[MACE-MPA-0 (machine-learned potential)] cubic antiperovskite AlLa₃N: volume = 26 Å³/atom
[SevenNet-l3i5 (machine-learned potential)] PbSnBa₂O₆ in I4/m: volume = 16 Å³/atom
[GGA-PBE] ErNi2Ge in Pnma: volume = 16 Å³/atom
[PBE+U] Cr₃ZnMgO₈ in P6₃mc: volume = 11 Å³/atom
[PET-MAD-S 1.6 (machine-learned potential)] Ba3ZrTi2O9 in P4/mmm, -0.5% biaxial strain in the (001) plane: volume = 13 Å³/atom
[r²SCAN] In₄Cu₃ in I4/mmm, (100) plane strained biaxially by +3%: volume = 20 Å³/atom
[GGA-PBE] InAuO₃ in C2/c, (010) plane strained biaxially by -2%: volume = 14 Å³/atom
[WC] NbCoO₄ in Cmmm: volume = 10 Å³/atom; vs experiment: NbCoO4 (C2/m): volume 11.76 Å³/atom (diffraction)
[GGA-PBEsol] Mg₃CdS₂Se₂ in Cmm2: volume = 25 Å³/atom
[GGA-PBEsol] Y2RhZn in P4/mmm: volume = 21 Å³/atom
[GGA-PBE] Cs5RbI6 in P2/m: volume = 50 Å³/atom
[LDA] GaSe in I4/mcm, -2.4% [110] uniaxial strain: volume = 21 Å³/atom; vs experiment: unstrained GaSe (P63/mmc): volume 24.24 Å³/atom (diffraction)
[revPBE] WV in Cmmm, (001) plane strained biaxially by -2%: volume = 15 Å³/atom
[PBE+D3(BJ)] SnZnN₂ in R3m, (11-20) plane strained biaxially by +0.75%: volume = 14 Å³/atom
[PET-MAD-S 1.6 (machine-learned potential)] 24R-SiC: volume = 10 Å³/atom; vs experiment: volume 10.37 Å³/atom (24-layer polytype, diffraction)
[r²SCAN] VZrC₂ in P4/mmm: volume = 11 Å³/atom
[PBEsol+D3(BJ)] Zn4SeS3 in P-43m: volume = 19 Å³/atom
[SevenNet-0+D3(BJ) (machine-learned potential)] CuNa₄KSb₂ in R-3m: volume = 26 Å³/atom
[LDA] ThCr2Si2-type Co₂SrP₂ (remark: doubtful): volume = 15 Å³/atom; vs experiment: volume 16.71 Å³/atom (diffraction)
[LAK] CdO in F-43m: volume = 17 Å³/atom; vs experiment: CdO (Fm-3m): volume 12.94 Å³/atom (diffraction)
[PET-MAD-S 1.6 (machine-learned potential)] Nb₂ZrN₃ in Immm: volume = 11 Å³/atom
[SevenNet-l3i5 (machine-learned potential)] AuCuV2Se4 in P-6m2: volume = 20 Å³/atom
[GGA-PBEsol] Zn₄MgO₅ in I-4, (001) plane strained biaxially by -1%: volume = 12 Å³/atom
[LAK] tetragonal LaOCl: volume = 20 Å³/atom; vs experiment: volume 19.47 Å³/atom (293 K, diffraction)
[r²SCAN] TiZrPb₂O₆ in Pmm2, under 15 GPa pressure: volume = 13 Å³/atom
[SevenNet-l3i5 (machine-learned potential)] AuNaC₂N₂ in R-3: volume = 18 Å³/atom
[PET-OMAD-S (machine-learned potential)] hexagonal close-packed Pd: volume = 15 Å³/atom; vs experiment: Pd (Fm-3m): volume 14.71 Å³/atom (diffraction)
[PET-OMat-S (machine-learned potential)] Al₂NP in R3m, +1.6% [1-100] uniaxial strain: volume = 15 Å³/atom
[EAM (force field)] Ni₂Pt₃CoFe₂ in Pmm2, (001) plane strained biaxially by +1.5%: volume = 12 Å³/atom
[r²SCAN] GaIn₃ in Cmmm: volume = 24 Å³/atom
[rev-vdW-DF2] MgGeO₂ in P4/nmm: volume = 13 Å³/atom
[LDA] AlScN₂ in C2/m, (001) plane strained biaxially by +2%: volume = 10 Å³/atom